Computed values

r2SCAN+rVV10 gives SbAsI₄Br₂ (space group P1) (window: 150 450) a frequency of the most intense Raman mode in the 150–450 cm⁻¹ range of 168 cm^-1, a Raman scattering efficiency of the strongest peak in the 150–450 cm⁻¹ range of 2111.3 10⁻⁹ per cm and steradian, a total Raman efficiency S_tot in the 150–450 cm⁻¹ window without LO lines of 6249.2 10⁻⁹ per cm and steradian, an integrated intensity of the strongest Raman peak between 150 and 450 cm⁻¹ relative to the whole spectrum of 11 % and a maximum zone-center phonon frequency (no LO–TO splitting) of 208 cm^-1.
rev-vdW-DF2 predicts that WB₂Se₃S (space group P3m1) has a density ρ of 6.41 g/cm³ and an energy relative to competing phases of 21 meV/atom.
r²SCAN gives CaAlSi (space group P6₃/mmc) a ratio of the second-largest to the largest principal plasma energy of 1.
r²SCAN predicts that SrPdN (space group P42/mmc) has an E_f of -0.60 eV per atom.
r2SCAN+rVV10, from the Fermi surface predicts that NiIr₇ (space group P6̄m2) has a ⟨ω_p⟩ of 7.43 eV.
r²SCAN gives ThCr₂B₆ (space group Immm) a cell volume per atom of 9.4 A^3/atom. Measurements on it find a volume of 9.67 Å³/atom (diffraction).
r2SCAN, of the electrons alone gives boron nitride (space group Immm) a double refraction of 0.265 and an index of refraction of 2.083. In the lab, BN (hexagonal layered (hBN), P63/mmc) shows a size of the birefringence of 0.9 (single crystal, at 250 nm, optically negative, imaging spectroscopic ellipsometry). In the lab, BN (phase not stated) shows a refractive index of 2.117 (at 589 nm, cation coordination 4, mean if anisotropic).
r²SCAN predicts that NaZrO(PO₄) (space group C2/c) has a calculated min. direct gap of 4.70 eV.
isotropic Eliashberg theory in PBEsol predicts that Cs₃Ga₈Sn (space group I4̄m2) has a superconducting critical temperature T_c from the isotropic Eliashberg equations of 3.7 K.
r²SCAN predicts that wurtzite gallium nitride has an optical permittivity ε_opt of 5.40. In the lab, it shows an electronic permittivity of 5.35 (hexagonal, 298 K).
r²SCAN gives Li₂Pb₂Te₃ (space group R3̄m) an optical permittivity ε_opt of 11.70.
r2SCAN+rVV10 predicts that lithium iodate (space group P6₃) has a pressure derivative of the average refractive index (dn/dP) of 26.92 10⁻³ per GPa, a stress-optical constant C_max of 8.92 per TPa, a maximum M_2 (longitudinal acoustic mode) of 21.8 10⁻¹⁵ s³/kg and a largest Brillouin scattering figure of merit n⁷p²/ρv of 546.4 10⁻⁹ m² s/kg.